Simulation summary

formula; space group; case; functional; mean atomic volume [Å³/atom]; experimental value
CsK2Bi; Fm-3m; -; DFT-PBEsol; 41; -
delta-TiCu; -; -; DFT-PBEsol; 14; volume 14.08 Å³/atom (diffraction)
rhombohedral Ga2ScInN4; R-3m; -; DFT-PBEsol; 11; -
trigonal Zr3MoAl2N2; P3m1; -; MACE-MPA-0 (machine-learned potential); 16; -
gamma-titanium aluminide; -; -1.6% uniaxial strain along [110]; PET-OMAD-S (machine-learned potential); 16; -
hexagonal tantalum phosphide; P-6m2; -; DFT (LDA); 15; -
antiperovskite Sc3InC; Pm-3m; -; DFT-PBEsol; 18; -
hexagonal boron nitride; P-6m2; +3% biaxial strain in the (0001) plane; rev-vdW-DF2; 9; unstrained BN (F-43m): volume 5.91 Å³/atom (diffraction)